Simulation summary

* Hg3ZnCdSeTe4 (Cm), +2.4% biaxial strain in the (010) plane, other dimensions held: AM05 energy relative to the unstrained cell 11.36 meV/atom, mean in-plane stress, positive in tension 2.202 GPa
* ilmenite-type MgGeO3: GGA-PBEsol computed smallest direct gap 4.069 eV; vs observed: MgGeO3 (Pbca): optical gap 5.68 eV (polycrystal, 295 K, diffuse reflectance)
* Cs4SnPBr3 (P-6m2, #187): GGA-PBE formation energy -1.17 eV per atom
* Si2CGe (P3m1, #156): rev-vdW-DF2 formation energy 0.34 eV per atom
* Cs2MgS2O6 (R-3m, #166): GGA-PBEsol elastic constant C33 16.71 GPa, elastic constant C44 19.60 GPa, Poisson's ratio (Hill average) 0.197, longitudinal speed of sound in a polycrystal 3.799 km/s, transverse speed of sound in a polycrystal 2.335 km/s, elastic Debye temperature 300.8 K
* Y2AlSi2 (Immm), +1.5% biaxial strain in the (001) plane: GGA-PBEsol volume 20.3 Å³ per atom; vs observed: unstrained Y2AlSi2 (Immm): volume 20.17 Å³/atom (diffraction)
* Cd2CoGe2O7 (P-42_1m, #113): PBE+U formation energy -1.71 eV per atom
* HgBa2Ca2Zn3O8 (P4/mmm, #123), +1.6% strain along [100], no Poisson relaxation: GGA-PBEsol mean distance to the nearest neighbour 2.142 Å, shortest distance from Hg to its first shell of neighbours 2.000 Å, longest distance from Hg to its first shell of neighbours 2.000 Å
* CsSnF3 (Pm-3m): r²SCAN volume 21.2 Å³ per atom; vs observed: CsSnF3 (P21/c): volume 22.72 Å³/atom (296 K, diffraction)
* BaYCu2O5 (P4/mmm, #123), (001) biaxial strain, ε = -0.75%: r²SCAN strain normal to the (001) plane 0.707 %
* MgEu2Ga2 (P4/mbm, #127): PBE+U formation energy -0.33 eV per atom
* ZrO2 (P42/nmc), +3% biaxial strain in the (001) plane: r2SCAN+SOC computed band gap 3.99 eV; vs observed: unstrained ZrO2 (tetragonal, P42/nmc): band gap 5.8 eV
* La3Re2O10 (C2/m, #12), (001) biaxial strain, ε = -2.25%: GGA-PBE longest distance from O to its first shell of neighbours 2.049 Å, strain normal to the (001) plane 3.062 %
* Lu2GaScO6 (P-6m2, #187), +3% uniaxial strain parallel to [1-100]: DFT-LDA hole mass (harmonic mean over directions) 1.342 m_e, energy relative to the unstrained cell 6.029 meV/atom, uniaxial stress, positive in tension 5.478 GPa
* InGaSe2 (R3m, #160), +1.5% uniaxial strain parallel to [1-100]: PBE0@PBE (remark: doubtful: a single step from semilocal orbitals may not be sound here) computed band gap 1.39 eV
* Janus SnSSe (P3m1, #156): rev-vdW-DF2 volume 25.1 Å³ per atom
* KCrAsO4 (Pna21): PBE+U lattice constant a 8.804 Å, lattice constant b 9.447 Å, lattice constant c 5.512 Å
* h-BN, -1.5% uniaxial strain parallel to [0001]: rev-vdW-DF2 lowest optical phonon at the zone centre (negative if imaginary) 38.89 cm⁻¹
* cuprite (Cu2O), under +1.5% shear between [001] and [110]: rigid-ion Morse (force field) energy relative to the unstrained cell 0.180 meV/atom, shear stress 0.286 GPa
* NiAs-type NiBi, (11-20) biaxial strain, ε = +1.6%: GGA-PBEsol lattice constant a 4.137 Å, lattice constant c 5.252 Å, density 11.62 g/cm³, mean distance to the nearest neighbour 2.663 Å, shortest distance from Ni to its first shell of neighbours 2.626 Å, longest distance from Ni to its first shell of neighbours 2.724 Å; vs observed: unstrained NiBi (NiAs type, P63/mmc): a = 4.07, c = 5.34 Å (55 at% Ni)
* WMoTe4, isolated sheet, uniaxial ε = +1% along the shortest lattice translation: GGA-PBEsol lattice constant a 3.457 Å, lattice constant b 6.245 Å, mean distance to the nearest neighbour 2.727 Å, height between the outermost atoms 4.131 Å, shortest distance from W to its first shell of neighbours 2.690 Å, longest distance from W to its first shell of neighbours 2.836 Å
* TiBiSc2O6 (R32), at 2 GPa: PET-OMat-S (machine-learned potential) volume 12.6 Å³ per atom
* Al6N5P (Cm, #8): SevenNet-0 (machine-learned potential) shear modulus (Hill average) 68.45 GPa, Young's modulus (Hill average) 178.6 GPa
* O3-type NaCrS2 (R-3m), -3% biaxial strain in the (0001) plane: MACE-MPA-0 (machine-learned potential) energy relative to the unstrained cell 17.23 meV/atom, mean in-plane stress, positive in tension -5.104 GPa